compound  symmetry  observed  theory  heat of formation [eV per atom]
δ-molybdenum mononitride  P63mc  MoN (phase not stated): formation enthalpy = -17 kcal/mol  r²SCAN  -0.5
LiGdTe2 (lithium gadolinium telluride)  P3m1  -  r²SCAN  -1.5
Pt2GeO6  P42/mnm  -  r²SCAN  -1.0
MgPd3As (magnesium palladium arsenide)  C2/m  -  r2SCAN+rVV10  -0.5
Li3BaP2  C2/m  -  r2SCAN+rVV10  -1.0
Hf4InC3 (hafnium indium carbide)  P63/mmc  -  r²SCAN  -1.0
molybdenum(III) oxide  R-3c  -  r2SCAN+rVV10  -1.9
Ca2P2Se6  P21/c  -  r2SCAN+rVV10  -1.1
barium peroxide  Pa-3  BaO2 (I4/mmm): formation enthalpy = -634.2 kJ/mol (298 K, Kubaschewski thermochemical tables)  r²SCAN  -1.9
AgIn3As2Te2  P-4m2  -  HSEsol  -0.3
Cu2VO3(AsO4)  Cm  -  r2SCAN+U  -1.5
rock-salt ScBi  Fm-3m  -  r2SCAN+rVV10  -0.9
wurtzite-derived zinc titanium nitride  -  -  HSE06+D3  -1.0
HoAu3Al7 intermetallic  R-3c  -  PBEsol  -0.5
TlWSbO6  Ima2  -  r2SCAN+rVV10  -1.9
Ba3O2Cl  C2/m  -  r²SCAN  -2.6